Calculated properties

compound  symmetry  system  theory  remark  result  lab value
orthorhombic PdTiSi2  Pmc2_1  uniaxial [001] strain of -3.6%, laterally clamped  PBEsol  -  DOS within ~0.2 eV of E_F 0.399 states/eV per atom; energy difference ΔE with respect to the unstrained lattice 11.11 meV per atom; longitudinal stress in uniaxial tension (+) or compression (−) -7.064 GPa  -
rhombohedral ordered Ge0.75Si0.25  R3m  -  HSE06@PBE  -  computed minimum direct energy gap 0.779 eV  -
triclinic HFeO2  P-1  -  revTPSS  -  maximum spin magnetic moment on a single atom 3.807 Bohr magnetons  HFeO2 (Pnma): ordered moment = 3.64 μB (for Fe, at 65 K, by neutron diffraction, on a powder)
monoclinic Hf3TaSi3Ge  Pm  -  WC  doubtful: it includes the strain energy of another functional's geometry  formation energy from the elements -0.7 eV per atom  -
wurtzite AlSb  P6_3mc  -  WC  -  formation energy from the elements -0.1 eV per atom  AlSb (F-43m): formation enthalpy = -12.034 kcal/mol (298 K)
rock-salt YAs  Fm-3m  uniaxial strain ε = -2.25% along [001]  rSCAN  -  mean atomic volume 24 Å³/atom  unstrained YAs (Fm-3m): volume = 24.21 Å³/atom (diffraction)
trigonal MnSnNBi  P3m1  -  PBEsol  not the ground state  mass density 7.764 g/cm3; mean NN distance 2.216 Å; a-axis lattice constant 3.347 Å; cell length c 8.741 Å; average distance from the Bi site to its 3 nearest neighbors 2.922 Å  -
monoclinic In2HgAs2Br2  C2  [001], [010] shear strain component = +2.25%  PBE  -  electron effective mass m* 0.29 m₀  -
hexagonal SnMn3  P6_3/mmc  (0001) biaxial strain, ε = -1%  PBE  -  maximum spin magnetic moment on a single atom 1.797 Bohr magnetons  unstrained SnMn3 (P63/mmc): ordered moment = 3 μB (for Mn, by neutron diffraction)
monoclinic PtSnS4  P2/m  (100) biaxial strain, ε = -1%  PBE+D3(BJ)  -  mean atomic volume 20 Å³/atom  -
monoclinic InBPAs  Pm  -  PBE  -  computed band-gap energy 0.0 eV  -
orthorhombic V3HfSi4  Pmm2  (100) biaxial strain, ε = +2%  PBE  -  DOS within ~0.2 eV of E_F 0.649 states/eV per atom; energy difference ΔE with respect to the unstrained lattice 0.696 meV per atom; direction-averaged in-plane stress σ_ip (positive for tension) 0.056 GPa  -
tetragonal ZrOS  -  uniaxial [110] strain of +3%, laterally clamped  PBEsol  without LO-TO splitting  highest phonon wavenumber at q = 0 (without LO–TO splitting) 563 cm⁻¹  -
tetragonal Cd3SSe2  I-4m2  -  PBE  -  a-axis lattice constant 4.324 Å; cell length c 18.31 Å; mass density 5.115 g/cm3; mean NN distance 2.633 Å  -
SrCaTi2O6  I-42m  +4.5% shear strain between [100] and [001]  PBEsol  -  electron effective mass m* 0.81 m₀  -
tetragonal CsNaTe  P4/nmm  -  PET-OMAD-S (machine-learned potential)  -  mean atomic volume 42 Å³/atom  -